Computed values

Ni (Fm-3m), no spin by MS2 => total energy relative to the FM-initialised calculation 136.8 meV per Ni atom
rhombohedral CoIr (R3̄m, #166) by DFT-PBE (remark: not the ground state) => formation enthalpy 0.04 eV/atom
Ga3B3N5As (Cm) by MACE-MPA-0 (machine-learned potential) => isotropic shear modulus μ (Hill approximation) 45.10 GPa, VRH Young's modulus 115.9 GPa
alpha-quartz SiO2 (P3221), +1% uniaxial strain along [1-100] by non-SCC DFTB (tight binding) (remark: without LO-TO splitting) => maximum zone-center phonon frequency (no LO-TO splitting) 1182 cm⁻¹ [lab value: unstrained SiO2 (P3221): highest zone-centre phonon = 1157 cm⁻¹ (1.5 K, infrared reflectivity fit)]
monoclinic manganese(II) metasilicate (MnSiO₃) (C2/c, #15) by DFT-r2SCAN => maximum atom-resolved spin moment 4.570 μB
CdGa2S4 (Fd-3m) by DFT-PBEsol => orientationally averaged effective hole mass (harmonic average) 0.672 m_0 [lab value: CdGa2S4 (I-4): hole mass = 0.59 m_e (single crystal, 10 K, analysis of measured exciton spectra)]
trigonal S₅Se₃Sn₄ (P3m1, #156) by PBE+D3(BJ) => average volume per atom 23.7 Å3/atom
Bi2RuVO6 (P4/mmm), at 8 GPa by DFT-PBEsol => DOS near E_F (about ±0.2 eV) 0.611 states/eV per atom, spin polarization near the Fermi level 52.15 %, maximum atom-resolved spin moment 0.951 μB